Within DFT-PBE, TaTiC₂ (P4/mmm, no. 123) is found to have a formation energy of -0.84 eV per atom.
Within WC, Sn₂CuAg₅ (Pmm2, no. 25) is found to have a density of states within about 0.2 eV of the Fermi level of 0.284 states/eV per atom.
TaW₃Si₅ (Cm, no. 8) was studied in DFT (r2SCAN), where its lattice constant a equals 8.825 Å, its lattice constant b equals 3.278 Å, its lattice constant c equals 9.348 Å, its density equals 11.14 g/cm³, its mean distance to the nearest neighbour equals 2.544 Å and its β of the conventional cell equals 105.8 °.
Ir₄V₂Sr₂Ge₃ (Cmcm, no. 63) was studied in DFT-PBE, where its largest spin moment on one atom equals 0.000 μB.
GaIn₃Sb₄ (P4̄3m, no. 215) was studied in DFT (LDA) (remark: doubtful; without LO-TO splitting), where its highest zone-center phonon frequency equals 193 cm⁻¹.
Hf₂CaSr₂O₇ (I4mm, no. 107) was studied in DFT-PBE, where its density equals 6.469 g/cm³, its mean distance to the nearest neighbour equals 2.172 Å, its lattice constant a equals 4.121 Å, its lattice constant c equals 20.68 Å and its mean distance from the Hf site to its 6 nearest neighbours equals 2.068 Å.
Within SevenNet-0 (machine-learned potential), Co₆NbTi (P4/mmm, no. 123) is found to have a bulk modulus of 190 GPa.
RuO₄ (C2/c, no. 15) (+0.8% strain applied along the [001] axis) was studied in r2SCAN+D3(BJ) (remark: doubtful), where its hole mass (harmonic mean over directions) equals 4.492 m_e.
Ga₂InLuO₆ (R3, no. 146) (-1.6% (0001) biaxial strain) was studied in DFT-PBEsol, where its lattice constant a equals 5.163 Å, its lattice constant c equals 14.41 Å, its density equals 7.863 g/cm³, its mean distance to the nearest neighbour equals 1.976 Å, its shortest distance from Lu to its first shell of neighbours equals 2.114 Å and its longest distance from Lu to its first shell of neighbours equals 2.265 Å.
Within DFT (r2SCAN), MgBaF₂Br₂ (Cm, no. 8) (in the BaMgF₂Cl₂ lattice) (remark: doubtful) is found to have a hole mass (harmonic mean over directions) of 1.132 m_e.
Within DFT-PBE, In2Ga2P3As (Pm) is found to have a computed smallest direct gap of 0.325 eV.
SnTiSi₂O₈ (Pmmn, no. 59) was studied in DFT (r2SCAN), where its mean electron effective mass equals 1.78 electron masses.
AlBe (P6̄m2, no. 187) was studied in revPBE, where its formation energy equals 0.31 eV per atom.
Within PET-OMat-S (machine-learned potential), Pd₃Pt₄CoSi₈ (Pm, no. 6) (+1.2% strain applied along the [100] axis) is found to have a volume of 14.8 Å³ per atom.
GaAlSb2 (R3m) was studied in DFT-PBEsol, where its density equals 4.873 g/cm³, its mean distance to the nearest neighbour equals 2.655 Å, its lattice constant a equals 4.344 Å, its lattice constant c equals 21.28 Å and its mean distance from the Sb site to its 4 nearest neighbours equals 2.660 Å.
MoW₃Si₈ (C2/m, no. 12) was studied in DFT-PBEsol, where its lattice constant a equals 12.39 Å, its lattice constant b equals 3.201 Å, its lattice constant c equals 8.450 Å, its density equals 9.035 g/cm³, its mean distance to the nearest neighbour equals 2.593 Å and its β of the conventional cell equals 106.9 °.
tetragonal Ta₅Si₃ (-1.6% (001) biaxial strain) was studied in DFT-PBEsol, where its density of states within about 0.4 eV of the Fermi level equals 0.375 states/eV per atom, its energy relative to the unstrained cell equals 11.27 meV/atom and its mean in-plane stress, positive in tension equals -7.315 GPa.
KO (P6̄2m, no. 189) was studied in HSE06@PBE, where its computed band gap equals 4.23 eV.
Within DFT-PBEsol, Si₂GeO₆ (C222, no. 21) (-1% (010) biaxial strain) (remark: doubtful) is found to have a hole mass (harmonic mean over directions) of 2.989 m_e.
Within DFT-PBE, wurtzite ZnO is found to have a lowest optical phonon at the zone centre (negative if imaginary) of 92.38 cm⁻¹.
2H-GaSb was studied in PET-OMat-S (machine-learned potential), where its bulk modulus equals 44 GPa. Measurements on GaSb (F-43m) find a bulk modulus of 57.4 GPa (single crystal, 302 K, from single-crystal elastic constants).
AlSc₂N₃ (P3̄m1, no. 164) (in the Sc₂GaN₃ lattice) was studied in DFT-PBEsol, where its computed smallest direct gap equals 1.793 eV.
wurtzite AlN (P63mc) (+1% biaxial strain in the (10-10) plane) was studied in MEAM (force field), where its volume equals 10.5 Å³ per atom. Experiment gives unstrained AlN (P63mc) a volume of 10.43 Å³/atom (diffraction).
TiSnPb₂S₆ (Amm2, no. 38) was studied in DFT-PBEsol, where its computed band gap equals 1.03 eV.
Within DFT (LDA), ScInN2 (P4/mmm) is found to have a bulk modulus of 208 GPa.
chalcopyrite SnZnAs₂ (under 3 GPa pressure) was studied in DFT-PBE, where its lowest optical phonon at the zone centre (negative if imaginary) equals 54.44 cm⁻¹.
La5N4As (C2/m) was studied in DFT-PBEsol, where its mean distance from the As site to its 6 nearest neighbours equals 2.997 Å.
Within DFT (LDA), CdH₂O₂ (P3̄m1, no. 164) is found to have a volume of 9.3 Å³ per atom. Measurements on CdH2O2 (Cm) find a volume of 9.85 Å³/atom (diffraction).
Within DFT-PBEsol, CrKO₂ (C2/m, no. 12) (+1% (100) biaxial strain) is found to have a lattice constant a of 5.178 Å, a lattice constant b of 3.080 Å, a lattice constant c of 6.215 Å, a density of 4.321 g/cm³, a mean distance to the nearest neighbour of 2.169 Å and a shortest distance from O to its first shell of neighbours of 2.021 Å.
TaVC₂ (R3̄m, no. 166) (+2% (101̄0) biaxial strain) was studied in DFT-PBE, where its density of states within about 0.2 eV of the Fermi level equals 0.440 states/eV per atom, its mean Fermi velocity equals 4.550 10⁵ m/s, its energy relative to the unstrained cell equals 14.95 meV/atom and its mean in-plane stress, positive in tension equals 12.00 GPa.
NbTa₂TiC₄ (P2/m, no. 10) (+1.5% biaxial (001) strain at constant perpendicular cell length) was studied in PET-MAD-S 1.6 (machine-learned potential), where its energy relative to the unstrained cell equals 8.454 meV/atom and its mean in-plane stress, positive in tension equals 8.040 GPa.
Within DFT-PBE, CuNi₂Co₅ (P3m1, no. 156) (remark: doubtful: it includes the strain energy of another functional's geometry) is found to have a formation energy of 0.03 eV per atom.